Simulation summary

With HISS, we obtain for SnCd3 in Pm-3m, #221 a bulk modulus of 53 GPa.
With r2SCAN+D3(BJ), we obtain for Sb2AsS2 in C2/m, #12 a volume of 24.4 Å³/atom. Experimentally, it has a volume of 24.04 Å³/atom (diffraction).